ErFe9Ge2 in I41/amd was studied in GGA-PBE, where its lattice constant a equals 10.08 Å and its lattice constant c equals 6.294 Å.

In the lab, P2O5 (Fdd2) shows a = 8.115, b = 16.314, c = 5.265 Å (diffraction, on the paper's own axes) and a density of 2.737 g/cm³ (R (orthorhombic), 300 K, pycnometry). Within GGA-PBEsol, O-form P2O5 is found to have a lattice constant a of 8.134 Å, a lattice constant b of 16.46 Å, a density of 2.588 g/cm³ and a mean distance to the nearest neighbour of 1.514 Å.

Within GGA-PBE, Nb3N2 in R-3m, No. 166 (biaxial ε_∥ = +1%, (0001) plane) is found to have a lattice constant a of 3.145 Å, a lattice constant c of 22.25 Å, a density of 8.014 g/cm³, a mean distance to the nearest neighbour of 2.182 Å, a shortest distance from Nb to its first shell of neighbours of 2.171 Å and a longest distance from Nb to its first shell of neighbours of 2.226 Å.

Experimentally, Nb2AlC (P63/mmc) has a = 3.1, c = 13.8 Å (MAX phase) and a density of 6.5 g/cm³ (theoretical density from lattice parameters). Nb2AlC MAX phase in P63/mmc was studied in GGA-PBE, where its lattice constant a equals 3.117 Å, its lattice constant c equals 13.94 Å, its density equals 6.365 g/cm³, its mean distance to the nearest neighbour equals 2.359 Å, its shortest distance from C to its first shell of neighbours equals 2.187 Å and its longest distance from C to its first shell of neighbours equals 2.187 Å.

Within GGA-PBEsol, double perovskite Cs2AgInF6 in Fm-3m is found to have a lattice constant a of 9.012 Å, a density of 5.467 g/cm³ and a mean distance to the nearest neighbour of 2.345 Å.

Within GGA-PBEsol, MgAlCH in P4/mmm, No. 123 (uniaxially strained by -1.5% along [110]) is found to have a lattice constant a of 3.012 Å, a lattice constant c of 4.329 Å, a density of 2.719 g/cm³, a mean distance to the nearest neighbour of 2.105 Å, a shortest distance from Al to its first shell of neighbours of 2.105 Å and a longest distance from Al to its first shell of neighbours of 2.165 Å.

Measurements on CaCo3Ti4O12 (Im-3) find a = 7.44 Å (synchrotron X-ray powder diffraction). CaCo3Ti4O12 in Im-3, No. 204 was studied in PBE+U, where its lattice constant a equals 7.498 Å.

When unstrained YBaCuFeO5 (P4mm) is measured, a = 3.86, c = 7.64 Å. Within DFT-LDA, YBaCuFeO5 in P4mm, No. 99 (uniaxially strained by +3% along [001]) is found to have a lattice constant a of 3.802 Å, a lattice constant c of 7.582 Å, a density of 6.448 g/cm³, a mean distance to the nearest neighbour of 2.039 Å, a shortest distance from Fe to its first shell of neighbours of 1.839 Å and a longest distance from Fe to its first shell of neighbours of 1.940 Å.